Simulation summary

HSE06 predicts that a Bi-for-Mg substitution (BiMg) (site 3 of 3) in monoclinic Cd3Mg3S5Se [Pm] (1 in 6) has a calculated largest spacing between adjacent energy levels near the Fermi level of 1.062 eV, a calculated E_gap (HOMO-LUMO) of 0.489 eV, a total spin moment per cell of 1 μ_B and a highest spin magnetic moment among all atomic sites of 0.338 μ_B.
HSE06 gives a Ga-for-C substitution (GaC) (site 1 of 3) in monoclinic boron carbide [Cm] (1 in 12) a calculated largest spacing between adjacent energy levels near the Fermi level of 3.066 eV and a calculated E_gap (HOMO-LUMO) of 0.000 eV. When undoped B4C (icosahedral, R-3m) is measured, the band gap is 2.0 eV.
HSE06 predicts that a sheet of Nb3TeCl7 has a calculated largest spacing between adjacent energy levels near the Fermi level of 1.679 eV and a calculated E_gap (HOMO-LUMO) of 1.679 eV.
HSE06+D3(BJ) predicts that the neutral Li interstitial (Li_i) in rhombohedral aluminum chloride [R-3] (32-atom cell) has a calculated largest spacing between adjacent energy levels near the Fermi level of 6.679 eV and a calculated E_gap (HOMO-LUMO) of 0.000 eV.
HSE06 gives Ag substituting for Cu in chalcopyrite CuBSe2 [I-42d] (1 in 10) a calculated largest spacing between adjacent energy levels near the Fermi level of 2.446 eV and a calculated E_gap (HOMO-LUMO) of 2.446 eV.
N12-SX predicts that a neutral Li interstitial in Na2Li2ZrO4 [C2/m] (27-atom cell) (remark: doubtful: the moment doesn't fit the electron count, so bands are partly filled on this k-mesh) has a calculated largest spacing between adjacent energy levels near the Fermi level of 3.785 eV, a calculated E_gap (HOMO-LUMO) of 0.157 eV, a total spin moment per cell of 0.802 μ_B and a highest spin magnetic moment among all atomic sites of 0.040 μ_B.
PBEsol predicts that tetragonal GaCd2AgSe4 [I-42m] has a calculated largest spacing between adjacent energy levels near the Fermi level of 0.318 eV and a calculated E_gap (HOMO-LUMO) of 0.318 eV. As measured, GaCd2AgSe4 (Pmn21) has a band gap of 1.7 eV (293 K, optical absorption edge).
HSE06 predicts that an As-for-Sb substitution (AsSb) in trigonal Sn2Sb2Se5 [P-3m1] (1 in 8) has a calculated largest spacing between adjacent energy levels near the Fermi level of 0.494 eV and a calculated E_gap (HOMO-LUMO) of 0.494 eV.
HSE06 predicts that As substituting for O (site 1 of 4) in CdZn3O4 [P21] (1 in 16) (remark: doubtful) has a calculated largest spacing between adjacent energy levels near the Fermi level of 0.787 eV. In experiments on CdZn3O4 (alloy, P63mc), the band gap is 2.46 eV (film, near-band-edge luminescence).
r²SCAN gives a Ta-for-Ti substitution (TaTi) (site 3 of 3) in monoclinic lithium trititanate [P21/m] (1 in 12) a calculated largest spacing between adjacent energy levels near the Fermi level of 3.583 eV and a calculated E_gap (HOMO-LUMO) of 0.000 eV.
OFR2 predicts that As substituting for P (8-fold site) in K2P3 [Fmmm] (16.7% As) (remark: doubtful) has a calculated largest spacing between adjacent energy levels near the Fermi level of 0.799 eV.
PBEsol gives a Fe-for-Mg substitution (FeMg) in tetragonal magnesium acetylide [P42/mnm] (1 in 16) (remark: doubtful) a calculated largest spacing between adjacent energy levels near the Fermi level of 0.530 eV.